DFT results

* cubic AlFeNiTi (F$\bar{4}$3m, no. 216): DFT-r2SCAN (remark: doubtful) polycrystalline Poisson's ratio ν (Hill average) 0.254, longitudinal wave velocity of the polycrystalline aggregate 6.950 km s⁻¹, isotropic aggregate V$_{S}$ 3.989 km s⁻¹, Debye temperature from elastic constants 569.3 K
* cubic NNiV$_{3}$ (Pm$\bar{3}$m, no. 221): DFT-PBEsol polycrystalline Poisson's ratio ν (Hill average) 0.311, longitudinal wave velocity of the polycrystalline aggregate 7.696 km s⁻¹, isotropic aggregate V$_{S}$ 4.028 km s⁻¹, Debye temperature from elastic constants 599.0 K
* L12 Au$_{3}$Cu: DFT-r2SCAN polycrystalline Poisson's ratio ν (Hill average) 0.412, longitudinal wave velocity of the polycrystalline aggregate 3.391 km s⁻¹, isotropic aggregate V$_{S}$ 1.308 km s⁻¹, Debye temperature from elastic constants 174.8 K
* cubic MgNZr$_{3}$ (Pm$\bar{3}$m, no. 221): DFT-PBEsol polycrystalline Poisson's ratio ν (Hill average) 0.271, longitudinal wave velocity of the polycrystalline aggregate 6.380 km s⁻¹, isotropic aggregate V$_{S}$ 3.579 km s⁻¹, Debye temperature from elastic constants 452.4 K
* cubic LiPt$_{3}$ (Pm$\bar{3}$m, no. 221): DFT-PBEsol polycrystalline Poisson's ratio ν (Hill average) 0.300, longitudinal wave velocity of the polycrystalline aggregate 4.425 km s⁻¹, isotropic aggregate V$_{S}$ 2.365 km s⁻¹, Debye temperature from elastic constants 326.2 K
* cubic Mo$_{3}$Zn (Pm$\bar{3}$n, no. 223): DFT-HSE06 polycrystalline Poisson's ratio ν (Hill average) 0.342, longitudinal wave velocity of the polycrystalline aggregate 6.045 km s⁻¹, isotropic aggregate V$_{S}$ 2.961 km s⁻¹, Debye temperature from elastic constants 403.0 K
* cubic Ir$_{2}$Ta (Fd$\bar{3}$m, no. 227): DFT-HSE06 polycrystalline Poisson's ratio ν (Hill average) 0.326, longitudinal wave velocity of the polycrystalline aggregate 5.026 km s⁻¹, isotropic aggregate V$_{S}$ 2.553 km s⁻¹, Debye temperature from elastic constants 340.3 K
* orthorhombic CoIr$_{2}$W (Ama2, no. 40): DFT-PBEsol polycrystalline Poisson's ratio ν (Hill average) 0.279, longitudinal wave velocity of the polycrystalline aggregate 5.543 km s⁻¹, isotropic aggregate V$_{S}$ 3.068 km s⁻¹, Debye temperature from elastic constants 428.4 K
* orthorhombic Fe$_{2}$Ni (Immm, no. 71): DFT-PBEsol polycrystalline Poisson's ratio ν (Hill average) 0.343, longitudinal wave velocity of the polycrystalline aggregate 5.887 km s⁻¹, isotropic aggregate V$_{S}$ 2.881 km s⁻¹, Debye temperature from elastic constants 432.7 K [observed: Fe2Ni (alloy, Fm-3m): Debye temperature 372.7 K (from elastic constants, from ultrasonic elastic constants at 298 K)]
* hexagonal CuH$_{3}$K (P6$_{3}$/mmc, no. 194): DFT-HSE06 polycrystalline Poisson's ratio ν (Hill average) 0.242, longitudinal wave velocity of the polycrystalline aggregate 4.362 km s⁻¹, isotropic aggregate V$_{S}$ 2.545 km s⁻¹, Debye temperature from elastic constants 355.8 K
* hexagonal CoSbSr (P6$_{3}$/mmc, no. 194): DFT-r2SCAN polycrystalline Poisson's ratio ν (Hill average) 0.306, longitudinal wave velocity of the polycrystalline aggregate 4.137 km s⁻¹, isotropic aggregate V$_{S}$ 2.187 km s⁻¹, Debye temperature from elastic constants 248.5 K
* Cs2NaYbI6 (Fm-3m): DFT-PBEsol polycrystalline Poisson's ratio ν (Hill average) 0.286, longitudinal wave velocity of the polycrystalline aggregate 2.263 km s⁻¹, isotropic aggregate V$_{S}$ 1.240 km s⁻¹, Debye temperature from elastic constants 117.1 K
* NbAgCu4 (F-43m): DFT-PBEsol polycrystalline Poisson's ratio ν (Hill average) 0.306, longitudinal wave velocity of the polycrystalline aggregate 5.404 km s⁻¹, isotropic aggregate V$_{S}$ 2.858 km s⁻¹, Debye temperature from elastic constants 403.7 K
* cubic FeTa$_{3}$ (Pm$\bar{3}$n, no. 223): DFT-PBEsol polycrystalline Poisson's ratio ν (Hill average) 0.313, longitudinal wave velocity of the polycrystalline aggregate 4.822 km s⁻¹, isotropic aggregate V$_{S}$ 2.514 km s⁻¹, Debye temperature from elastic constants 333.4 K
* cubic NbOs$_{3}$ (Pm$\bar{3}$m, no. 221): optB88-vdW polycrystalline Poisson's ratio ν (Hill average) 0.282, longitudinal wave velocity of the polycrystalline aggregate 5.515 km s⁻¹, isotropic aggregate V$_{S}$ 3.037 km s⁻¹, Debye temperature from elastic constants 407.6 K
* cubic Ca$_{4}$NaO$_{12}$Ta$_{3}$ (Im$\bar{3}$m, no. 229): DFT-PBEsol polycrystalline Poisson's ratio ν (Hill average) 0.316, longitudinal wave velocity of the polycrystalline aggregate 6.212 km s⁻¹, isotropic aggregate V$_{S}$ 3.221 km s⁻¹, Debye temperature from elastic constants 458.3 K